DFT results

Al$_5$InSb$_6$ [P31m, no. 157], -2% (0001) biaxial strain by HSE06@PBE => calculated smallest valence-to-conduction band gap at the same k-point 1.807 eV
Cu$_2$O [Pn-3m, no. 224] by GGA-PBE => calculated smallest valence-to-conduction band gap at the same k-point 0.580 eV [experimental value: band gap = 2.1 eV (cuprite)]
YScGaN$_3$ [P3m1, no. 156], -1.2% (0001) biaxial strain by HSE => calculated smallest valence-to-conduction band gap at the same k-point 2.834 eV
ScBi$_2$AlO$_6$ [Imm2, no. 44] by HSE => calculated smallest valence-to-conduction band gap at the same k-point 3.156 eV
GeBi2Te4, sheet by PBE0@PBE (remark: doubtful) => calculated smallest valence-to-conduction band gap at the same k-point 2.054 eV
GeY$_2$Te$_4$ [I-4m2, no. 119] by r²SCAN => calculated smallest valence-to-conduction band gap at the same k-point 0.811 eV
AgBiO2 [Pmc21] by RPBE => calculated smallest valence-to-conduction band gap at the same k-point 0.983 eV
WSSe [R3m, no. 160] by GW (G0W0 from PBE) => calculated smallest valence-to-conduction band gap at the same k-point 2.265 eV [experimental value: WSSe (alloy, P63/mmc): optical gap = 1.77 eV (1 layer, micro-photoluminescence peak)]
Sn$_2$InTaO$_6$ [P4/mmm, no. 123] by MS2 => calculated smallest valence-to-conduction band gap at the same k-point 1.706 eV
MgZnGeO$_4$ [Imma, no. 74] by HSE06@PBE => calculated smallest valence-to-conduction band gap at the same k-point 3.864 eV
cubic CdF$_2$, uniaxially strained by -1.5% along [110] by GW (G0W0 from PBE) => calculated smallest valence-to-conduction band gap at the same k-point 6.131 eV [experimental value: unstrained CdF2 (Fm-3m): smallest direct gap = 8.7 eV]
cubic La$_2$O$_3$ [Ia-3, no. 206], under biaxial strain of +2.4% in the (111) plane, other dimensions fixed by r2SCAN+D3(BJ) => calculated smallest valence-to-conduction band gap at the same k-point 3.993 eV [experimental value: La2O3 (C-form, Ia-3): optical gap = 5.6 eV (film, onset of strong absorption, UV absorption edge)]
SbSeI [Pnma, no. 62], under biaxial strain of +2.4% in the (100) plane, other dimensions fixed by PBE+D3(BJ) => calculated smallest valence-to-conduction band gap at the same k-point 1.321 eV
27R-SiC by r²SCAN => calculated smallest valence-to-conduction band gap at the same k-point 3.629 eV [experimental value: SiC (cubic, F-43m): smallest direct gap = 6.0 eV (300 K)]
NaLiC2 [C2] by GGA-PBE => calculated smallest valence-to-conduction band gap at the same k-point 3.465 eV
BaSrHfTiO$_6$ [Pmmm, no. 47], uniaxially strained by -3% along [001] by GW (G0W0 from PBE) => calculated smallest valence-to-conduction band gap at the same k-point 3.877 eV